PBE run on monoclinic GeSiO4(010) in Cc, 13.3 Å film finished: average distance from each atom to its closest neighbor = 1.657 angstrom, film thickness (nucleus to nucleus) = 10.47 angstrom, shortest nearest-neighbor distance = 1.577 angstrom
MACE-MPA-0 (machine-learned potential) run on L10 NiFe in P4/mmm, (101) surface, 6.2 Å film finished: γ_surf = 2.13 J m-2
PBE+D3(BJ) run on tetragonal FeTe in P4/nmm, sheet, 1 layer finished: net spin moment = 0.97 Bohr magnetons per atom
PET-OMat-S (machine-learned potential) run on nickel finished: atomic volume = 10.8 Å³/atom; vs expt.: volume = 10.94 Å³/atom (293 K, diffraction)
PBEsol run on orthorhombic SnSeO4 in Pnma, Fe dopant on a Sn site (Fe_Sn), 1 in 4 finished: calculated largest E_g near the Fermi energy = 1.024 eV, calculated highest occupied to lowest unoccupied eigenvalue gap = 0.368 eV
LDA run on tetragonal Cu2NiCo in P4mm, Ir dopant on a Cu site (Ir_Cu) (next to 8 Cu and 4 Ni), under -3.6% of biaxial strain in the (001) plane, 1 in 18 finished: lattice parameter a = 2.359 angstrom, unit-cell edge length c = 7.358 angstrom, ⟨d_NN⟩ (dopant site, 12-fold coordination) = 2.485 angstrom, ΔV/V (per-atom volumes) = 0.819 %
PBE run on trigonal SnGe2SeTe2(11-20) in P3m1, 6.3 Å film finished: electron affinity = 4.24 eV
PBE0@PBE run on zinc-blende CdTe in F-43m, (110) surface, 11.7 Å film finished: calculated VBM–CBM gap = 2.60 eV; vs expt.: bulk CdTe (F-43m): band gap = 1.47 eV (direct)
PBE0@PBE run on Cs2ClI in R-3m, (10-10) surface, 10.1 Å film finished: calculated minimum vertical band gap = 4.782 eV
PBEsol run on tetragonal bismuth orthovanadate(100) in P4/nbm, 11.2 Å film finished: average distance from each atom to its closest neighbor = 1.818 angstrom, film thickness (nucleus to nucleus) = 10.28 angstrom, shortest nearest-neighbor distance = 1.659 angstrom
PET-OMat-S (machine-learned potential) run on zinc-blende InP in F-43m finished: atomic volume = 26.5 Å³/atom; vs expt.: volume = 25.03 Å³/atom (diffraction)
SevenNet-0 (machine-learned potential) run on spinel cadmium indium oxide, neutral H interstitial (H_i), 28-atom cell, from the pure elements finished: E_f = 0.21 eV
MACE-MPA-0 (machine-learned potential) run on Ge2Bi2InGaSe8, 2D slab finished: formation energy per atom = -0.36 eV per atom
LDA run on trigonal Sn2ZnNi(10-10) in P-3m1, 14.7 Å film finished: γ_surf = 1.04 J m-2
PBE run on Nb4Te3SSe4, 2D slab (remark: doubtful: it includes the strain energy of another functional's geometry) finished: alloy formation energy referenced to the corresponding NbSSe and NbTeSe sheets = -6.736 meV per atom
PBE run on tetragonal ZnRu2Ge in P4/mmm finished: lattice parameter a = 3.020 angstrom, unit-cell edge length c = 6.084 angstrom, volumetric mass density = 10.18 g/cm^3, average distance from each atom to its closest neighbor = 2.600 angstrom, avg. distance from Ru to its 14 NNs = 2.796 angstrom
PET-OMAD-S (machine-learned potential) run on trigonal AlInN2 in P3m1 finished: atomic volume = 12.9 Å³/atom
r²SCAN run on Sc4O3S3 in R32 finished: atomic volume = 15.9 Å³/atom
r²SCAN run on rhombohedral TiWC2(11-20) in R-3m, 9.1 Å film finished: WF = 4.17 eV
r²SCAN run on orthorhombic Ba3P4(010) in Fdd2, 9.2 Å film finished: average distance from each atom to its closest neighbor = 2.645 angstrom, film thickness (nucleus to nucleus) = 7.542 angstrom, shortest nearest-neighbor distance = 2.218 angstrom
PBE+D3(BJ) run on trigonal PtPI in P3m1 finished: density of states within about 0.2 eV of the Fermi energy = 0.420 states/eV per atom, mean magnitude of the group velocity on the Fermi surface = 5.590 10⁵ m/s
r²SCAN run on galena (PbS) in Fm-3m, (001) surface, 15.0 Å film (remark: doubtful: it includes the strain energy of another functional's geometry) finished: γ_surf = 0.27 J m-2
PBEsol run on trigonal HfSSe in P3m1, 2D slab, 3 layers finished: electron affinity = 5.19 eV
r2SCAN+rVV10 run on orthorhombic MoW2TaSe8 in Pmm2 finished: density of states within about 0.4 eV of the Fermi energy = 0.308 states/eV per atom
MACE-MPA-0 (machine-learned potential) run on orthorhombic BaCl2 in Pnma, neutral Cl vacancy (3-fold site), 24-atom cell, Cl-rich finished: E_f = 3.72 eV
MACE-MPA-0 (machine-learned potential) run on cubic NiSbSe(001) in P213, 9.0 Å film finished: γ_surf = 0.50 J m-2
PET-OMat-S (machine-learned potential) run on monoclinic Ga2CaC2 in P2/m finished: frequency of the lowest Γ-point optical mode (negative values denote imaginary frequencies) = 103.2 cm^-1
PBE run on β-Ge3N4 in P63/m finished: lattice parameter a = 8.128 angstrom, unit-cell edge length c = 3.113 angstrom; vs expt.: a = 8.028, c = 3.077 Å (β)
PBEsol run on orthorhombic CoFeB(110) in Fmmm, 3.6 Å film finished: net spin moment = 1.09 Bohr magnetons per atom
PBE run on KSbO3 in R-3 finished: low-frequency dielectric constant = 7.7
LDA run on rhombohedral Ti2BiLiO6 in R3 finished: atomic volume = 11.0 Å³/atom
PBE run on orthorhombic SnSi3(010) in Fmm2, 14.4 Å film, hydrogen-capped finished: calculated minimum vertical band gap = 0.690 eV